Simulation summary

Q: What does DFT (PBEsol) give for Ga2InAlPSb3 (space group P1) (P1 order with 50% unlike pairs)?
A: The average volume per atom is 28 A^3/atom.

Q: What does DFT (LDA) give for PtTe2 (space group Pnma) (remark: doubtful: it includes the strain energy of another functional's geometry)?
A: The heat of formation is -0.4 eV/atom.
When PtTe2 (P-3m1) is measured, the formation enthalpy is -81 kJ/mol (powder, 298.15 K, calorimetry).

Task: estimate the MACE-MPA-0 (machine-learned potential) result for CuNiCo (space group I4mm) (remark: without LO-TO splitting).
Answer: maximum zone-center phonon frequency (no LO-TO splitting) 233 1/cm

Q: What does PET-OMat-S (machine-learned potential) give for Sc2Te3 (space group Fddd)?
A: The average volume per atom is 30 A^3/atom.
Experimentally, Sc2Te3 (Fddd) has a volume of 29.41 Å³/atom (298 K, diffraction).

Task: estimate the DFT (PBEsol) result for PbSi6C3Ge4 (space group Cm).
Answer: average volume per atom 16 A^3/atom

Task: estimate the DFT (PBEsol) result for InHgAs (space group C2/m) (+2.4% uniaxial strain along [001]) (remark: doubtful).
Answer: E_strain 2.453 meV/atom

Q: What does DFT (PBEsol) give for CaNiSb2 (space group P4/nmm)?
A: The heat of formation is -0.6 eV/atom.

Task: estimate the DFT (r2SCAN) result for HfSiO4 (space group I41/amd) (+1% biaxial strain in the (001) plane).
Answer: average volume per atom 11 A^3/atom
Experiment gives unstrained HfSiO4 (I41/amd) a volume of 10.73 Å³/atom (diffraction).